{"formula": "AgNCO", "sg": "Cmcm, no. 63", "xc": "r2SCAN+D3(BJ)", "calculated widest gap near the Fermi level [eV]": 2.320, "calculated gap between filled and empty levels [eV]": 2.320, "measured": "optical gap 4.0 eV (optical)"}